Simulation summary

1. SnSi2 in Cm, neutral vacant Sn site, Sn-rich case, periodic cell with 30 atoms: PET-MAD-S 1.6 (machine-learned potential) defect formation energy 3.5 eV
2. In2S3 in R-3m, ultrathin sheet, 3-layer-thick film: PBE+D3(BJ) E_vac − E_CBM 5.9 eV
3. half-Heusler SnNiZr, Cu-for-Ni substitution, 25% Cu substitution: rSCAN calculated widest DOS gap near the Fermi level E_F 0.386 eV, calculated energy gap between occupied and unoccupied states 0.000 eV [observed: undoped SnNiZr (half-Heusler, F-43m): band gap 0.45 eV (single crystal, optical reflectivity with Kramers-Kronig analysis)]
4. MnTe in P6_3/mmc, neutral Mn interstitial, periodic cell with 32 atoms: DFT (PBEsol) (remark: not the ground state) maximum host-atom displacement 0.162 Å
5. NiCoSi4 in P-1, neutral vacant Si site (site 2 of 4), vs. pure elements, 36 atoms/cell: PET-OMat-S (machine-learned potential) defect formation energy 1.9 eV
6. L12 Ni3Pd in Pm-3m, (111) surface, 8.4 Å film: DFT (PBE) calculated energy gap 0.0 eV
7. SnPtS4 in Imma: SevenNet-0 (machine-learned potential) Hill-averaged shear modulus G_H 14.67 GPa, VRH-averaged elastic modulus E 37.44 GPa
8. NiPt2Pd3Ge3 in Pm: DFT (r2SCAN) N(E) within ~0.4 eV of E_F 0.254 states/eV per atom
9. delta-MoN in P6_3mc, O-for-N substitution (site 2 of 2), 1/16 substitution: DFT (PBEsol) N(E) within ~0.4 eV of E_F 0.379 states/eV per atom
10. SnZn4SiO8 in I-4, neutral vacant Zn site, vs. pure elements, 28 atoms/cell: DFT (PBEsol) defect formation energy 6.2 eV
11. Cd3SeS2 in Cmc2_1: DFT (PBEsol) calculated widest DOS gap near the Fermi level E_F 0.895 eV, calculated energy gap between occupied and unoccupied states 0.895 eV
12. Pb2SSe in R-3m, (11-20) surface, 4.2 Å film: DFT (LDA) (remark: doubtful: it includes the strain energy of another functional's geometry) γ_surf 0.4 J/m²